DFT results

Task: estimate the RPBE result for AlB2-type tantalum diboride (space group P6/mmm).
Answer: lattice constant a 3.115 Å and lattice constant c 3.339 Å
In experiments on it, a = 3.098, c = 3.227 Å.

Q: What does PBEsol on HSE06 geometries give for the Vac_O–C_O pair in HfZrO₄ (HZO) (space group Pc) (polar orthorhombic phase, Hf and Zr in alternate (001) planes, charge +1, spin 1/2, on the O site with 2 Hf and 2 Zr at a mean 2.19 Å and the O site with 2 Hf and 2 Zr at a mean 2.19 Å, about C1 symmetry, nucleus: C with 2 Hf at 2.15 to 2.19 Å and 2 Zr at 2.32 to 2.45 Å, part of the defect and with the most spin) (remark: this charge is never the stable one)?
A: The isotropic ¹³C hyperfine coupling a is 38.7 MHz, the axial ¹³C hyperfine coupling b (A∥ = a + 2b) is 51.4 MHz and the net spin on the atom (in its Voronoi cell) is 0.627 electrons.

Task: estimate the r2SCAN+rVV10 result for the etch step *NH2 + *NH → *N + NH3(g) (NH3 forming from NH2 and a neighbouring NH; once the site has reacted with 3 HCl) on bare (10-10) surface of GaN (cell area 0.99 nm²) (remark: not checked against measurements; may include halogens' moves to other cations; other bonds change too; the initial surface may have a lower form).
Answer: reaction energy (to the separated products, at the best site found) 3.13 eV

Task: estimate the transition-state theory on rev-vdW-DF2//r2SCAN+rVV10 (no better than guessing on published processes) result for the initial uptake of (1-ethyl-1,4-cyclohexadiene)(ethylbenzene)ruthenium after the inhibitor trimethoxy(propyl)silane (100 Pa; a layer with a one-molecule gap in each cell wherever it stays) on bare Ru(0001) vs. a-SiO₂ (4.1 OH/nm²) (precursor partial pressure 10 Pa) (remark: this method missed its lab check on sticking probabilities; first steps on ideal surfaces, not a film's selectivity; one patch of a glass that a learned potential made; the limits are for a further step that takes 1 s or no time; the reference surface relaxed to a lower form; the slab has a lower form; this approach missed its lab check on selectivity; uptake on Ru(0001) may be too high; uptake on SiO2 is rough).
Answer: lower limit of log10 of the uptake rate on Ru(0001) over that on SiO2 (150 °C) 0.5, lower limit of log10 of the uptake rate on Ru(0001) over that on SiO2 (250 °C) 1.4, lower limit of log10 of the uptake rate on Ru(0001) over that on SiO2 (350 °C) 1.9, upper limit of log10 of the uptake rate on Ru(0001) over that on SiO2 (150 °C) 6.6, upper limit of log10 of the uptake rate on Ru(0001) over that on SiO2 (250 °C) 9.2 and upper limit of log10 of the uptake rate on Ru(0001) over that on SiO2 (350 °C) 9.1

Task: estimate the RPBE ΔSCF on r2SCAN+rVV10 geometries result for a C atom (in C3NiO3; bonded to O and Ni; one of 2 alike) of reacted Ni(CO)4 (split into C3NiO3 (on Ni and Si) and CO (on Ni)) on clean (010)-oriented NiSi surface (Pnma convention, b shorter than a and c) (at a coverage of 0.89/nm²) (remark: its lab check passed, but had no case like this; the thin slab distorts; the surface is metastable, as it has a lower form; other products may be lower).
Answer: core-level C 1s binding energy (from the Fermi level, calibrated to one measured line) 286.05 eV

Task: estimate the r2SCAN ΔSCF on r2SCAN+rVV10 geometries result for a Ga atom (in CH4GaO; bonded to C and O, and to 2 O of the surface) of the adsorbed product of the step O-GaMe2* + H2O → O-GaMe(OH)* + CH4 (earlier: GaMe3 binds at O-H and loses Me as CH4) on a-InGaZnO₄ with OH coverage of 6.9 nm⁻² (at a coverage of 0.86/nm²) (remark: not checked against measurements; one small patch, and a learned potential made the glass; the surface is metastable, as it has a lower form; the product may have lower forms).
Answer: core-level Ga 2p3/2 binding-energy shift (relative to Ga bonded to 3 C in gaseous GaMe3) -0.72 eV, initial-state part of the Ga 2p3/2 shift (relative to Ga bonded to 3 C in gaseous GaMe3) 0.08 eV and final-state (screening) part of the Ga 2p3/2 shift (relative to Ga bonded to 3 C in gaseous GaMe3) -0.80 eV

Q: What does optB88-vdW//rev-vdW-DF2 give for *NbBr₂ → *NbBr + *Br on NbSi₂(10-12) (Si-terminated) (remark: the same calculation in rev-vdW-DF2 missed its lab check; the surface itself rearranges)?
A: The activation barrier from the adsorbed reactant is 0.38 eV.

Q: What does r2SCAN with HSE06 band edges give for an Oᵢ center in Al7 In1 N8 (space group Cm) (ordered alloy, O chemical potential of -3.47 eV with respect to elemental oxygen) (remark: a lower state may be missing; not checked against measurements)?
A: The formation energy with Fermi level at valence band top (charge +2) is 3.32 eV, the formation energy with Fermi level at valence band top (charge +1) is 2.87 eV, the formation energy with Fermi level at valence band top (charge 0) is 4.23 eV, the formation energy with Fermi level at valence band top (charge -1) is 7.86 eV, the formation energy with Fermi level at valence band top (charge -2) is 10.10 eV and the formation energy with Fermi level in mid gap is 4.23 eV.